Simulation summary

Q: What does r²SCAN+rVV10 give for NbSnS3Se [P3m1]?
A: The density of states within about 0.2 eV of the Fermi level is 0.375 states/eV per atom.

Task: estimate the DFT (PBEsol) result for ZrCaP2O8 [C2/m, #12].
Answer: mean electron mass 1.52 m_e

Q: What does HSE06 hybrid DFT give for AgPd4La [F-43m, #216]?
A: The volume is 18.5 Å³/atom.

Task: estimate the rVV10 result for C6H8N2O2 [P21/c] (+2.4% biaxial strain in the (001) plane).
Answer: volume 8.7 Å³/atom
In experiments on unstrained C6H8N2O2 (P21/c), the volume is 9.31 Å³/atom (293 K, diffraction).